PW91 gives cubic O3SnSr (space group Pm-3m) a calculated band gap of 0.98 eV. Measurements on O3SnSr (Pnma) find a band gap of 3.88 eV (powder, optical absorption edge).
DFT-PBEsol gives FeOF (space group Pmn21) (-3.6% biaxial strain in the (001) plane, other dimensions held) a magnetic moment of 0.00 μB/atom.
PET-MAD-S 1.6 (machine-learned potential) predicts that GaN3Sc2 (space group P-3m1) (keeping the Sc2InN3 lattice) has an elastic constant C11 of 298.8 GPa, an elastic constant C12 of 77.47 GPa, an elastic constant C13 of 28.97 GPa, an elastic constant C33 of 347.2 GPa and an elastic constant C44 of 46.94 GPa.
DFT (LDA) gives L12 AgCu3 (under biaxial strain of +2% in the (001) plane) a mean Fermi velocity of 8.537 10⁵ m/s.